| Formula | Symmetry | lab value | Functional | Lowest zone-centre optic mode frequency (negative when imaginary) [cm-1] | Mean electronic dielectric constant ε∞ | n∞ (orientational average) |
|---|---|---|---|---|---|---|
| monoclinic germania | Cc, No. 9 | GeO2 (P42/mnm): electronic permittivity 4.4 (along c); GeO2 (phase not stated): refractive index 2.016 (at 589 nm, cation coordination 6, mean if anisotropic) | DFT-PBEsol | 30.30 | 2.809 | 1.676 |